Simulation summary

Formula	Symmetry	Case	Theory	Remark	Calculated energy band gap [eV]	experiment
SrCaCo4Ga2B2	C2	-	r2SCAN0	doubtful	0.9	-
Ag8Sn	I4/mmm	(001) facet, 6.1 Å thick	DFT (PBEsol)	-	0.0	-
BaPtGa	P4/nmm	(100) surface, 9.3 Å film	HSE06 hybrid DFT	-	0.0	-
ZnCN2	I-42d	(110) facet, 6.2 Å thick	HSE06 hybrid DFT	doubtful: the cells may differ in a second way, such as a distortion that only some of them made, so their differences needn't come from the stated change	4.8	bulk ZnCN2 (I-42d): band gap = 4.32 eV (indirect gap)
Zr2ZnN	Cmcm	(001) surface, 4.4 Å film	HISS	-	0.0	-
SrY3In2	Pmc2_1	-	HSE06 hybrid DFT	-	0.0	-
BaS6	C2/c	-	TPSSh	-	1.9	-
Ti4CuGaN2	P-6m2	(11-20) facet, 5.9 Å thick	DFT-LDA	-	0.0	-
La2CrO6	C2/c	(001) facet, 12.0 Å thick	HISS+SOC	-	3.7	bulk La2CrO6 (C2/c): band gap = 2.39 eV (powder, diffuse reflectance absorption edge)
IrSbS	Pca2_1	-	HISS	-	2.1	-
Ru3Al2B2	Cmmm	(100) facet, 4.5 Å thick	r2SCAN meta-GGA	-	0.0	-
SrSbO2Cl	P2_1/m	(010) facet, 4.2 Å thick	HSE06 hybrid DFT	-	3.9	-